Calculated properties

Li3CuB3O7 (space group P-1) was studied in r²SCAN, where its mass per unit volume equals 2.81 g/cm^3, its formation energy ΔE_cp relative to the most competing phases equals 30 meV/atom and its cohesive energy per atom equals 5.64 eV per atom. Within AFQMC on cohesion (against r2SCAN), SrCaCl₂F₂ (space group P4/nmm) is found to have an auxiliary-field quantum Monte Carlo correction to the cohesive energy of -0.06 eV per atom. ScCuSi (space group Pnma) was studied in r²SCAN, where its ΔE_f equals -0.69 eV per atom. CuFeO3 (space group R-3) was studied in r²SCAN, where its volume per atom equals 9.7 Å³/atom. Within derived from the RPA on the spins' coupling (on r2SCAN+U's orbitals), NH₄FePO₄·H₂O (space group Pc) is found to have a ΔE_RPA = E(FM) − E(lowest antiparallel order) of 9 meV per magnetic atom. Within r²SCAN, Y₄SiS₃(100) surface (space group I4/mmm) is found to have a specific surface energy of 0.73 J m⁻². Within r²SCAN, VCo₂Ni (space group R3̄m) is found to have a net magnetization of 0.28 μB per atom. Within r²SCAN, the (310) surface of V8Co (space group I4/mmm) is found to have a specific surface energy of 2.80 J m⁻². hexagonal antiperovskite Ba3SbN (space group P63/mmc) was studied in HSE06, where its calculated minimum direct energy gap equals 1.48 eV and its calculated energy gap including spin-orbit interaction equals 1.34 eV. Y₂Mn₂Co₁₅ (space group R3̄m) was studied in r2SCAN with spin-orbit coupling, self-consistent, where its magnetic anisotropy energy density K calculated self-consistently with r²SCAN equals 1.25 MJ/m³ and its self-consistent r2SCAN magnetic anisotropy energy per magnetic atom equals 0.112 meV. CdGa₂SnAs₄ (space group I4̄) was studied in r²SCAN, where its calculated band gap E_g equals 0.15 eV. C₂H₇B₇P₂ICl (space group P2₁/c) was studied in r²SCAN, where its bulk modulus B_0 equals 5 GPa. GeSe (space group Cmcm) was studied in AFQMC on cohesion (against r2SCAN+rVV10), where its auxiliary-field quantum Monte Carlo correction to the cohesive energy equals -0.14 eV per atom. Within r²SCAN, K₂CoO₂ (space group P2₁/c) is found to have a largest site-resolved magnetic moment of 2.15 Bohr magnetons, a saturation magnetization of 0.00 T and a ferromagnetic stabilization energy relative to the lowest competing magnetic order of -156 meV per magnetic atom. Within r²SCAN, HfVMo (space group Imma) is found to have a bulk modulus B_0 of 184 GPa. ZnAl2O4 spinel (space group Fd-3m) was studied in HSE06, where its calculated band gap E_g equals 5.99 eV. Within r²SCAN, Cu₂GeSe₂S (space group Cmc2₁) is found to have a volume per atom of 20.4 Å³/atom. MgMoF₆ (space group R3̄) was studied in r2SCAN+U, where its volume per atom equals 13.3 Å³/atom. Within diffusion Monte Carlo on cohesion (with LDA's fixed nodes), NaSrBr3 (space group R-3) is found to have an E_coh (DMC) of 3.59 eV per atom. Sr₄SbAsO (space group I4mm) was studied in diffusion Monte Carlo on cohesion (with LDA's fixed nodes, against r2SCAN+rVV10), where its change in cohesive energy on going from DFT to diffusion QMC equals -0.32 eV per atom. Within derived from r2SCAN and from AFQMC on cohesion (with the RPA's size correction), beta-Zn₂P₂O₇ is found to have a volumetric cohesive energy from auxiliary-field quantum Monte Carlo of 0.451 eV/Å³. Within HSE06, with r2SCAN's spin-orbit correction, MgHgO2 (space group R-3m) is found to have a calculated energy gap of the cell's light-absorbing material of 3.08 eV. Within r²SCAN, Si₂Se (space group Cmcm) is found to have an ion-clamped dielectric constant (r²SCAN) of 7.89. Within r²SCAN, SrAuIn₃ (space group I4mm) is found to have a volume per atom of 26.4 Å³/atom. alpha-MnSe was studied in r²SCAN, where its largest site-resolved magnetic moment equals 4.37 Bohr magnetons, its saturation magnetization equals 0.00 T and its ferromagnetic stabilization energy relative to the lowest competing magnetic order equals -94 meV per magnetic atom. Within r²SCAN, HfMo₂ (space group P6₃/mmc) is found to have a volume per atom of 17.9 Å³/atom. Measurements on HfMo2 (Fd-3m) find a volume of 17.90 Å³/atom (diffraction). Within r²SCAN, ferroelectric RbH₂PO₄ is found to have a mass per unit volume of 2.85 g/cm^3, a formation energy ΔE_cp relative to the most competing phases of -17 meV/atom and a cohesive energy per atom of 4.48 eV per atom. Experimentally, RbH2PO4 (tetragonal, I-42d) has a density of 2.8 g/cm³ (single crystal, 298 K). Within r²SCAN, MnSn (space group P6/mmm) is found to have a largest site-resolved magnetic moment of 3.54 Bohr magnetons, a saturation magnetization of 0.00 T, a magnitude of the spin polarisation of the Fermi-level density of states of 0.00 % and a ferromagnetic stabilization energy relative to the lowest competing magnetic order of -45 meV per magnetic atom. Within r²SCAN, zinc-blende GaP (space group F-43m) is found to have a volume per atom of 20.3 Å³/atom. When GaP (F-43m) is measured, the volume is 20.24 Å³/atom (diffraction). Ag2HgSiSe4 (space group I-42m) was studied in r²SCAN, where its shear modulus equals 14 GPa and its Young's modulus equals 38 GPa. Within PBEsol, Ga₂GeTe (space group I4̄2d) is found to have a ΔE_f of -0.16 eV per atom. Within HSE06, Li2PdP2O7 (space group Imma) is found to have a volume per atom of 12.8 Å³/atom. Measurements on Li2PdP2O7 (Imma) find a volume of 11.42 Å³/atom (diffraction).